WC run on O1-NiO₂ in P3̄m1, neutral oxygen-site vacancy (V(O)), 27-site supercell, μ_Ni at the Ni-rich limit (remark: doubtful: it includes the strain energy of another functional's geometry) finished: ΔE_f = 0.66 eV
PBE+D3(BJ) run on Sb₂Se₂Te in R3m, sheet, 3-layer stack (remark: doubtful) finished: ionization potential = 4.30 eV
r2SCAN run on Co₄MoNb in F4̄3m finished: D(E) averaged from about 0.4 eV below to about 0.4 eV above E_F = 1.611 states/eV per atom
LDA run on MoSeTe in Cm, sheet, 2-layer stack (remark: doubtful: it includes the strain energy of another functional's geometry) finished: energy of cleavage = 0.24 J m-2
PBEsol run on ordered W₀.₆Mo₀.₄(110) surface in C2/m, 4.2 Å slab finished: D(E) averaged from about 0.2 eV below to about 0.2 eV above E_F = 1.021 states/eV per atom
LDA run on Ta₂Se₈I in I422, tellurium on the iodine site (Te(I)), 1 in every 4 substituted (remark: doubtful: it includes the strain energy of another functional's geometry) finished: substitution energy E_sub = 1.65 eV
PBEsol run on CaF₂ in Pmc2₁ finished: cell volume per atom = 14.1 A^3/atom [lab value: CaF2 (Fm-3m): volume = 13.58 Å³/atom (diffraction)]
PBEsol run on ordered Ge₀.₅Si₀.₅O₂(110) surface in I4₁md, 4.3 Å slab finished: E_vac − E_CBM = 5.47 eV
LDA run on SnSSe in P3m1, sheet, 3-layer stack (remark: doubtful) finished: ionization potential = 6.02 eV
PBE+D3(BJ) run on Ga3SeS2 in C2/m finished: cell volume per atom = 22.8 A^3/atom
LDA run on cubic SrF₂, oxygen on the fluorine site (O(F)), 1 in every 16 substituted finished: computed maximum gap around the Fermi energy = 5.426 eV, computed highest occupied to lowest unoccupied eigenvalue gap = 0.000 eV
PET-OMat-S (machine-learned potential) run on MoVNb₂O₆ in R3 (remark: doubtful: it relaxed to a cell whose proportions differ from the given one's by over 8%) finished: elastic stiffness coefficient c11 = 155.0 GPa, elastic stiffness coefficient c12 = 173.1 GPa, elastic stiffness coefficient c13 = 180.4 GPa, elastic stiffness coefficient c33 = 258.2 GPa, elastic stiffness coefficient c44 = 110.2 GPa, maximum zone-centre phonon frequency ω_max of the modelled cell = 540.0 cm⁻¹
PBE+D3 run on MgLiH₃(112̄0) surface in R3c, 7.4 Å slab (remark: doubtful: it includes the strain energy of another functional's geometry) finished: surface formation energy = 0.87 J m-2
PBEsol run on Ga₂LiNaTe₄(100) surface in I4̄, 13.5 Å slab finished: avg. NN distance r_NN = 2.654 angstrom, separation of the film's two opposite outermost atomic planes = 13.71 angstrom, minimum nearest-neighbour distance = 2.516 angstrom
rVV10 run on mackinawite (FeS), sheet, 2-layer stack (remark: doubtful) finished: computed energy band gap = 0.00 eV [lab value: bulk FeS (hexagonal troilite, P-62c): band gap = 0.04 eV]
PBEsol run on Mg3Zn5S4Se4 in Pm, neutral Zn vacancy (site 4 of 5), 32-atom cell finished: mean outward relaxation of the nearest neighbours around the defect = -0.008 angstrom, displacement d_max of the most displaced host atom = 0.106 angstrom
TPSS run on PtCo₃Si₄ in R3 finished: D(E) averaged from about 0.4 eV below to about 0.4 eV above E_F = 0.351 states/eV per atom
MS2 run on PtZrGe₂(100) surface in Pmn2₁, 4.1 Å slab finished: D(E) averaged from about 0.2 eV below to about 0.2 eV above E_F = 0.505 states/eV per atom
SevenNet-0 (machine-learned potential) run on PdTiZr₂Si₄ in Pm (remark: doubtful: it relaxed to a cell whose proportions differ from the given one's by over 8%) finished: bulk modulus K = 128 GPa
PBE run on Sr₂K₅As₃ in Fmmm finished: lattice parameter along the a axis = 7.734 angstrom, lattice parameter b = 7.735 angstrom, unit-cell edge length c = 24.67 angstrom
MACE-MPA-0 (machine-learned potential) run on Al3GaO6 in R-3 finished: cell volume per atom = 9.5 A^3/atom
PBE run on ordered W₀.₂₅Mo₀.₇₅Te₂ in P6̄m2, neutral tellurium-site vacancy (V(Te)) (site 4 of 4), 36-atom simulation cell finished: net magnetic moment of the simulation cell (spin only) = 0.000 Bohr magnetons, maximum spin magnetic moment on a single atom = 0.000 Bohr magnetons
PBE+D3(BJ) run on HfSn3S4Se4 in Pm, sheet, 2 layers finished: computed E_g (direct) = 0.857 eV
LDA+U run on Cu8O2SeS in F-43m finished: electron effective mass = 0.46 m_0
HSE06 run on PtSn₂S₄Se₂, sheet finished: E_vac − E_CBM = 4.56 eV
PBE run on AlAu₂, (001) film, thickness ~9 Å, Hg replacing the outermost Au atoms finished: D(E) averaged from about 0.2 eV below to about 0.2 eV above E_F = 0.383 states/eV per atom
PBE run on ordered In₁.₅Al₀.₅O₃ in R3 (remark: doubtful) finished: hole effective mass (harmonic mean over directions) = 1.676 m_0
HSEsol run on ordered AlP₀.₇₅As₀.₂₅ in R3m, tellurium on the phosphorus site (Te(P)) (site 2 of 3), 1 in every 12 substituted (remark: doubtful) finished: computed maximum gap around the Fermi energy = 1.338 eV, net magnetic moment of the simulation cell (spin only) = 0.000 Bohr magnetons, maximum spin magnetic moment on a single atom = 0.000 Bohr magnetons
PET-OMat-S+D3(BJ) (machine-learned potential) run on HfVO4 in P21, (001) surface, 14.9 Å film finished: surface formation energy = 2.72 J m-2
PBEsol run on CuTe2I in P21/c, (110) surface, 8.0 Å film finished: ionization potential = 5.13 eV
PBEsol run on ordered Mg₀.₅Cd₀.₅S(112̄0) surface in P3m1, 6.1 Å slab finished: surface formation energy = 0.52 J m-2
rev-vdW-DF2 run on WO₂Cl₂ in Pmc2₁, sheet, 1L nanosheet finished: ionization potential = 8.14 eV